{"formula": "CaF2", "sg": "Fm-3m", "xc": "MACE-MPA-0 (machine-learned potential)", "mean atomic volume [Å^3/atom]": 14.1, "experiment": "volume = 13.50 Å³/atom (100 K, diffraction)"}
{"formula": "ZrTiO4 (zirconium titanate)", "sg": "R-3m", "xc": "rigid-ion Morse (force field)", "mean atomic volume [Å^3/atom]": 10.5}
{"formula": "rock-salt HfN", "sg": "Fm-3m", "case": "-1.5% biaxial strain in the (001) plane", "xc": "DFT (LDA)", "mean atomic volume [Å^3/atom]": 10.8, "experiment": "unstrained HfN (Fm-3m): volume = 11.53 Å³/atom (diffraction)"}
{"formula": "MgZnO2", "sg": "P3m1", "case": "P3m1 site ordering, fraction of unlike pairs = 17%", "xc": "rigid-ion Morse (force field)", "mean atomic volume [Å^3/atom]": 11.8}
{"formula": "CrS2", "sg": "P-3m1", "case": "-1.2% uniaxial strain along [1-100]", "xc": "rev-vdW-DF2", "mean atomic volume [Å^3/atom]": 16.7}
{"formula": "LaAlO3 (lanthanum aluminate)", "sg": "P3m1", "xc": "DFT-PBEsol", "mean atomic volume [Å^3/atom]": 13.0, "experiment": "LaAlO3 (Pm-3m): volume = 11.08 Å³/atom (diffraction)"}
{"formula": "Li2MgSi2O6", "sg": "R-3", "case": "at 6 GPa", "xc": "PET-OMAD-S (machine-learned potential)", "mean atomic volume [Å^3/atom]": 8.4}
{"formula": "TiMoS3Se", "sg": "P3m1", "xc": "rev-vdW-DF2", "mean atomic volume [Å^3/atom]": 19.0}
{"formula": "V2S5 (vanadium pentasulfide)", "sg": "Cmmm", "case": "at p = 1.5 GPa", "xc": "DFT (LDA)", "remark": "doubtful", "mean atomic volume [Å^3/atom]": 20.0}
{"formula": "NbWS4", "sg": "P-6m2", "xc": "rev-vdW-DF2", "mean atomic volume [Å^3/atom]": 18.6}
{"formula": "LaTaO4", "sg": "P2/c", "xc": "r2SCAN+rVV10", "mean atomic volume [Å^3/atom]": 13.7, "experiment": "LaTaO4 (Cmc21): volume = 13.70 Å³/atom (diffraction)"}
{"formula": "BeGa2O4", "sg": "P21/m", "case": "+3.6% biaxial strain in the (001) plane", "xc": "GFN1-xTB (tight binding)", "mean atomic volume [Å^3/atom]": 12.2}
{"formula": "Pd", "sg": "Fm-3m", "case": "+1% uniaxial strain along [111]", "xc": "MEAM (force field)", "mean atomic volume [Å^3/atom]": 14.8, "experiment": "unstrained Pd (Fm-3m): volume = 14.71 Å³/atom (diffraction)"}
{"formula": "Pd2HgNiO4", "sg": "C2/m", "xc": "MACE-MPA-0 (machine-learned potential)", "mean atomic volume [Å^3/atom]": 14.2}
{"formula": "TaNbMo2Al12", "sg": "Pmmm", "case": "(001) in-plane biaxial strain of +1.5%", "xc": "PET-OMat-S (machine-learned potential)", "mean atomic volume [Å^3/atom]": 15.9}
{"formula": "SrSc2NiO5", "sg": "I4/mcm", "xc": "PBE+U", "mean atomic volume [Å^3/atom]": 11.7}
{"formula": "MgSiAs2O8", "sg": "Amm2", "case": "-2% uniaxial strain parallel to [010]", "xc": "PET-MAD-S 1.6 (machine-learned potential)", "mean atomic volume [Å^3/atom]": 11.0}
{"formula": "villiaumite (sodium fluoride)", "case": "(111) in-plane biaxial strain of +0.75%", "xc": "PET-OMat-S (machine-learned potential)", "mean atomic volume [Å^3/atom]": 13.1, "experiment": "unstrained NaF (Fm-3m): volume = 12.49 Å³/atom (341 K, diffraction)"}
{"formula": "B27 titanium monosilicide", "xc": "DFT (LDA)", "mean atomic volume [Å^3/atom]": 14.2}
{"formula": "BaZnAsF", "sg": "P4/nmm", "case": "-2.4% uniaxial strain along [100]", "xc": "DFT-PBEsol", "mean atomic volume [Å^3/atom]": 20.4}
{"formula": "Cs2Pb2Cl3I3", "sg": "P-4m2", "xc": "DFT-PBE", "mean atomic volume [Å^3/atom]": 45.6}
{"formula": "ScGaGeSiO7", "sg": "P1", "case": "-2% biaxial strain in the (001) plane", "xc": "DFT-PBEsol", "mean atomic volume [Å^3/atom]": 11.0}
{"formula": "Hg5S2Se2Te", "sg": "C222", "xc": "DFT-PBE", "mean atomic volume [Å^3/atom]": 30.6}
{"formula": "SiGe3O8", "sg": "Cmmm", "xc": "RPBE", "mean atomic volume [Å^3/atom]": 9.5}
{"formula": "WMoN2", "sg": "P-3m1", "case": "(0001) in-plane biaxial strain of +1%", "xc": "MACE-MPA-0 (machine-learned potential)", "mean atomic volume [Å^3/atom]": 10.1}
{"formula": "WNbP2Br2", "sg": "P-6m2", "xc": "rev-vdW-DF2", "mean atomic volume [Å^3/atom]": 19.4}
{"formula": "MgSnS2", "sg": "P4/nmm", "case": "at 4 GPa", "xc": "rVV10", "mean atomic volume [Å^3/atom]": 22.6}
{"formula": "ScGe2SbS5", "sg": "P3m1", "xc": "rev-vdW-DF2", "mean atomic volume [Å^3/atom]": 21.4}
{"formula": "B2 cobalt aluminide", "sg": "Pm-3m", "xc": "DFT-PBE", "mean atomic volume [Å^3/atom]": 11.6}
{"formula": "FeSi-type cobalt monosilicide", "case": "(001) in-plane biaxial strain of +1%", "xc": "PET-OMat-S (machine-learned potential)", "mean atomic volume [Å^3/atom]": 11.0}
{"formula": "CuZr", "sg": "Cm", "case": "(100) in-plane biaxial strain of -2%", "xc": "EAM (force field)", "remark": "doubtful: it relaxed to a cell whose proportions differ from the given one's by over 8%", "mean atomic volume [Å^3/atom]": 17.8}
{"formula": "PbMn2SeTe2", "sg": "Imm2", "xc": "MACE-MPA-0 (machine-learned potential)", "mean atomic volume [Å^3/atom]": 34.4}